Computed values

According to DFT-PBEsol, GaBP2 [R3m, no. 160] has a formation energy of -0.2 eV per atom.
According to SevenNet-l3i5 (machine-learned potential), perovskite lanthanum titanium trioxide [Pnma, no. 62] has a volume of 13 Å³ per atom. When it is measured, the volume is 12.52 Å³/atom (diffraction).
At the revPBE level, the Si_Co× defect in fluorite-type cobalt disilicide [Fm-3m, no. 225] (24-atom simulation cell) shows a density of states within about 0.4 eV of the Fermi level of 0.238 states/eV per atom.
According to SevenNet-l3i5 (machine-learned potential), the Al_Si defect (site 1 of 4) in ordered Ge0.5Si2Sn0.5C2 [Cm, no. 8] (1-in-12 replacement) has a substitution energy of -0.2 eV.
At the DFT-PBE level, HfNbC2 [R-3m] shows a volume of 12 Å³ per atom.
According to PET-OMAD-S (machine-learned potential), the (10-10) surface of 2H-gallium arsenide (3.5 Å thick film) has a surface energy of 0.5 J/m². Experimentally, GaAs (F-43m) has a surface energy of 0.76 J/m² (single crystal, (110) face, double cantilever beam).
According to PW91, the (100) surface of Ta2O5 (tantalum pentoxide) [Cmmm, no. 65] (5.8 Å thick film) has an ionization potential of 6.2 eV.
According to r²SCAN+D3(BJ), the Nb_W× defect (next to 3 S and 3 Se) in WNbS3Se [P1, no. 1] (24-atom supercell, elemental reference states) has a formation energy of -0.9 eV.
At the DFT-PBEsol level, the (10-11) surface of ilmenite TiFeO3 [R-3] (8.3 Å film) shows a surface energy of 1.1 J/m².
At the DFT (LDA) level, the Ti_Hf defect (site 2 of 2) in ZrHf2Se3Te3 [P3m1, no. 156] (1-in-8 replacement) shows a density of states within about 0.4 eV of the Fermi level of 0.273 states/eV per atom.
According to GLLB-SC, a 2D form of BN (boron nitride) [Fmm2, no. 42] (5-layer stack) has a calculated band gap of 7.3 eV. In experiments on BN (hexagonal, P63/mmc), the band gap is 5.9 eV (monolayer, 298 K, approximate value).
At the DFT-PBE level, Cd substituting for Li in LiAg2 [P-3m1] (1 in 9) shows a density of states within about 0.4 eV of the Fermi level of 0.270 states/eV per atom.
At the DFT-PBEsol level, the Ag_Fe defect in FeAl2O4 (iron aluminate) [I4_1/amd, no. 141] (1-in-4 replacement) (remark: doubtful) shows a density of states within about 0.4 eV of the Fermi level of 0.275 states/eV per atom and a spin polarisation near the Fermi level of -34.01 %.
At the PET-OMat-S+D3(BJ) (machine-learned potential) level, a 2D form of Bi2Sb4Se6Te3 [C2/m, no. 12] (2-layer stack) shows a cleavage energy of 0.4 J/m².
According to DFT (LDA), the (010) surface of ordered Ge2.5Si1.5C [Cm, no. 8] (5.5 Å thick film) has a calculated band gap of 0.0 eV.
According to rSCAN, the (111) surface of PbF2 (lead fluoride) [Fm-3m, no. 225] (3.5 Å thick film) has an ionization potential of 7.2 eV.
At the PW91 level, the (111) surface of Au (gold) [Fm-3m, no. 225] (4.7 Å thick film) (remark: doubtful) shows a density of states within about 0.2 eV of the Fermi level of 0.305 states/eV per atom.
At the hybrid DFT (HSE06) level, the V_O× defect in rhombohedral bismuth ferrite [R3c, no. 161] (40-atom simulation cell) shows a calculated widest gap near the Fermi level of 1.695 eV, a calculated gap between filled and empty levels of 1.695 eV, a net spin moment of the cell of 0.000 μB and a largest spin moment on one atom of 3.928 μB.
According to DFT-PBEsol, SnHfO4 [I4_1/a, no. 88] (remark: doubtful: it includes the strain energy of another functional's geometry) has an energy of mixing from HfO2 and SnO2 in the P42/nmc structure of -17.54 meV/atom.
According to vdW-DF-C09, the (100) surface of MnMgGe [P4/nmm, no. 129] (5.8 Å thick film) (remark: doubtful: it includes the strain energy of another functional's geometry) has a surface energy of 1.7 J/m².
At the Stillinger-Weber (force field) level, ordered HgS0.5Se0.5 [Pmn2_1, no. 31] shows a bulk modulus of 59 GPa.
According to SevenNet-0 (machine-learned potential), sillimanite (Al2SiO5) has a formation energy of -3.0 eV per atom. In the lab, it shows a formation enthalpy of -2586.4 kJ/mol (sillimanite, 298 K).
According to DFT-PBE, the O_N defect (site 3 of 4) in alpha-germanium nitride (1-in-16 replacement) (remark: doubtful) has a net spin moment of the cell of 0.277 μB and a largest spin moment on one atom of 0.018 μB.
At the DFT (LDA) level, a 2D form of ordered AlSb0.5As0.5 [P4mm, no. 99] (3-layer stack) (remark: doubtful) shows a work function of 4.6 eV.